Calculations on a Cd atom occupying a Ge lattice site in α-germanium(II) selenide (1 in 16) with DD-RSH-CAM yield a calculated largest energy gap near the Fermi level of 1.259 eV and a calculated electronic gap between occupied and empty levels of 1.259 eV. As measured, undoped GeSe (Pnma) has a band gap of 1.08 eV (indirect).

Calculations on MgSnO₂ (#40) with hybrid DFT (HSE06) yield a calculated largest energy gap near the Fermi level of 3.027 eV and a calculated electronic gap between occupied and empty levels of 3.027 eV.

Calculations on Ba2InSbSe5 (P21) with HISS yield a calculated largest energy gap near the Fermi level of 1.801 eV and a calculated electronic gap between occupied and empty levels of 1.801 eV. Measurements on Ba2InSbSe5 (orthorhombic) find a band gap of 1.92 eV.

With PBE0, we obtain for a neutral S interstitial in Ba4Bi2S (C2/m) (28-atom cell) a calculated largest energy gap near the Fermi level of 1.382 eV and a calculated electronic gap between occupied and empty levels of 1.382 eV.

Calculations on hafnium zirconate (HfZrO₄) (#109) with DSH yield a calculated largest energy gap near the Fermi level of 6.979 eV and a calculated electronic gap between occupied and empty levels of 6.979 eV.

Calculations on Ni substituting for Ag in RbAgHgSe2 (C2/m) (1 in 6) with HSEsol (remark: doubtful) yield a calculated largest energy gap near the Fermi level of 0.826 eV.

Calculations on a Br atom occupying an O lattice site (next to 1 Ti) in K2NiF4-type distrontium titanate (1 in 20) with hybrid DFT (HSE06) yield a calculated largest energy gap near the Fermi level of 3.330 eV and a calculated electronic gap between occupied and empty levels of 0.000 eV. In the lab, undoped Sr2TiO4 (K2MgF4-type layered perovskite, I4/mmm) shows a band gap of 3.46 eV (powder, diffuse reflectance spectroscopy).

With hybrid DFT (HSE06), we obtain for monoclinic lanthanum orthoniobate a calculated largest energy gap near the Fermi level of 5.162 eV and a calculated electronic gap between occupied and empty levels of 5.162 eV. In the lab, it shows a band gap of 4.35 eV (monoclinic fergusonite, powder, UV-vis diffuse reflectance).

Calculations on Na₄NpO₅ (#87) with DFT (r2SCAN) (remark: doubtful) yield a calculated largest energy gap near the Fermi level of 1.891 eV.

With PBEsol+D3(BJ), we obtain for PbCd₅Se₆ (#146) a calculated largest energy gap near the Fermi level of 0.483 eV and a calculated electronic gap between occupied and empty levels of 0.483 eV.

With RS-DDH, we obtain for a W atom occupying an Al lattice site (site 1 of 4) in kyanite (Al₂SiO₅) (1 in 8) (remark: doubtful) a calculated largest energy gap near the Fermi level of 4.854 eV. When undoped Al2SiO5 (kyanite, P-1) is measured, the band gap is 9.4 eV (300 K, normal-incidence specular reflectance).

With GFN1-xTB (tight binding), we obtain for a Sn atom occupying a Si lattice site (site 1 of 7) in 21R-carborundum (14.3% Sn) a calculated largest energy gap near the Fermi level of 1.823 eV and a calculated electronic gap between occupied and empty levels of 1.823 eV. Experiment gives undoped SiC (21R, R3m) a band gap of 2.86 eV (4.2 K, indirect, exciton gap (exciton binding energy not added)).

With hybrid DFT (HSE06), we obtain for CsHSe (#160) a calculated largest energy gap near the Fermi level of 3.659 eV and a calculated electronic gap between occupied and empty levels of 3.659 eV.

Calculations on tolovkite (IrSbS) (#198) with hybrid DFT (HSE06) yield a calculated largest energy gap near the Fermi level of 2.201 eV and a calculated electronic gap between occupied and empty levels of 2.201 eV.

Calculations on a Ge atom occupying a Nb lattice site in niobyl arsenate (NbAsO₅) (#85) (1 in 8) with hybrid DFT (HSE06) (remark: doubtful) yield a calculated largest energy gap near the Fermi level of 2.887 eV.

Calculations on a Bi atom occupying a Pb lattice site in B1 lead monosulfide (1 in 16) with vdW-DF-cx yield a calculated largest energy gap near the Fermi level of 0.259 eV and a calculated electronic gap between occupied and empty levels of 0.000 eV. As measured, undoped PbS (Fm-3m) has a band gap of 0.41 eV (direct).